According to MACE-MPA-0 (machine-learned potential), MgZnAl4O8 (F-43m) has a V/N of 9.7 Å³/atom.
According to PET-OMat-S (machine-learned potential), SiC3 (Fmm2, orthorhombic) has a V/N of 8.5 Å³/atom.
According to PET-OMat-S (machine-learned potential), Ca2Br3Cl (Pm) has a V/N of 33.0 Å³/atom.
According to DFT (r2SCAN), SiGe (Ama2, orthorhombic) has a V/N of 21.3 Å³/atom.
According to r2SCAN+D3(BJ)-ATM, Pt2Si (I4/mmm) has a V/N of 15.3 Å³/atom. Experimentally, it has a volume of 15.49 Å³/atom (diffraction).
According to PET-MAD-S 1.6 (machine-learned potential), Zr2Al (I4/mcm, tetragonal) has a V/N of 21.3 Å³/atom.
According to PET-OMat-S (machine-learned potential), Al3GaSe4 (I-42m) has a V/N of 23.7 Å³/atom.
At the DFT (PBE) level, ZrTiO2 (P321, trigonal) shows a V/N of 11.8 Å³/atom.
According to DFT (r2SCAN), Sn3ZnO4 (Cmmm, orthorhombic) has a V/N of 14.2 Å³/atom.
At the SevenNet-0 (machine-learned potential) level, MgCdZn4O6 (P3m1, trigonal) shows a V/N of 13.1 Å³/atom.
At the DFT (PBEsol) level, Sn4GeCSi10 (Cm, monoclinic) shows a V/N of 21.8 Å³/atom.
According to DFT (r2SCAN), body-centered tetragonal In has a V/N of 26.3 Å³/atom. Measurements on it find a volume of 26.14 Å³/atom (diffraction).
At the PET-OMAD-S+D3(BJ) (machine-learned potential) level, PI3 (R-3) shows a V/N of 30.9 Å³/atom.
At the DFT (PBEsol) level, In4Al4P4Sb3As (Cm, monoclinic) shows a V/N of 26.4 Å³/atom.
According to MACE-MPA-0 (machine-learned potential), HfTi2GeO8 (C222) has a V/N of 12.1 Å³/atom.
At the PET-OMat-S (machine-learned potential) level, In3P2Sb (Imm2) shows a V/N of 29.5 Å³/atom.
At the PET-OMat-S (machine-learned potential) level, Ag2CoSn (F-43m, cubic) shows a V/N of 17.0 Å³/atom.
At the DFT (PBE) level, Cu2Al3 (P-3m1) shows a V/N of 14.9 Å³/atom.
At the DFT (PBEsol) level, LaPt2GeSi (Pmm2, orthorhombic) shows a V/N of 18.5 Å³/atom.
According to PBE+D3(BJ), WMoS3Se (Pm, monoclinic) has a V/N of 18.0 Å³/atom.
According to DFT (PBE), CdHg2ZnS4 (Cm, monoclinic) has a V/N of 24.9 Å³/atom.
According to DFT (PBEsol), Ni2ZnO4 (I4_1/a, tetragonal) has a V/N of 9.7 Å³/atom.
At the DFT (PBE) level, TiMoRe2 (Fm-3m, cubic) shows a V/N of 15.2 Å³/atom.
According to SevenNet-0 (machine-learned potential), cassiterite (SnO2) has a V/N of 12.6 Å³/atom. Experimentally, it has a volume of 11.92 Å³/atom (diffraction).
According to PET-OMAD-S (machine-learned potential), InGa2AlAsN3 (Cm, monoclinic) has a V/N of 16.2 Å³/atom.
According to MACE-MPA-0 (machine-learned potential), CoCu (P-3m1, trigonal) has a V/N of 11.4 Å³/atom.
According to PET-OMat-S (machine-learned potential), Ru (Fm-3m, cubic) has a V/N of 13.8 Å³/atom. When Ru (P63/mmc) is measured, the volume is 13.57 Å³/atom (diffraction).
At the DFT (r2SCAN) level, Al2In2GaAs2Sb3 (Pm, monoclinic) shows a V/N of 28.8 Å³/atom.
According to MACE-MPA-0 (machine-learned potential), BAlP2 (R3m) has a V/N of 16.1 Å³/atom.
At the DFT (PBEsol) level, Ga7AlSb2PAs5 (Pm, monoclinic) shows a V/N of 23.8 Å³/atom.
According to PET-OMAD-S (machine-learned potential), Al5PAs3Sb (Cm, monoclinic) has a V/N of 23.5 Å³/atom.
At the DFT (r2SCAN) level, La2Zn6SnGe2 (Amm2, orthorhombic) shows a V/N of 20.1 Å³/atom.